In2Ge2O7 [Fd-3m], +1% biaxial strain in the (110) plane / r²SCAN / cell volume per atom 10.6 Å³ per atom [measured: unstrained In2Ge2O7 (C2/m): volume = 12.54 Å³/atom (diffraction)]
TiHfSiN [No. 160] / WC / DOS within ~0.2 eV of EF 0.549 states/eV per atom / Fermi velocity averaged over the Fermi surface 4.676 10⁵ m/s
WMo2Al [No. 40], +1.2% uniaxial strain along [001] / EAM (force field) / cell volume per atom 16.6 Å³ per atom
ZrPbSi3Ge5 [No. 1] / PET-OMat-S (machine-learned potential) / cell volume per atom 22.4 Å³ per atom